DFT results

Formula; Space group; Case; Theory; Calculated Eg [eV]; measured
FeC2N2S2; P-1; -; vdW-DF-C09; 0.1; FeC2N2S2 (C2/m): band gap = 3.2 eV (powder, diffuse reflectance)
InAl2P2Bi; P3m1; -; HISS; 0.0; -
MgZn3STe2Se; Pmm2; -; DD-RSH-CAM; 2.4; -
K2SnCl6; P-3m1; -; DD-RSH-CAM; 6.4; -
PdCu5; Cmmm; -; HISS; 0.0; -
MoZn7; Fm-3m; -; rSCAN; 0.0; -
beta-BeO; -; +4.5% strain applied along the [100] axis; HISS; 10.1; unstrained BeO (P63mc): band gap = 10.6 eV
TiCu2Sb; P4/mmm; -; HSE06; 0.0; -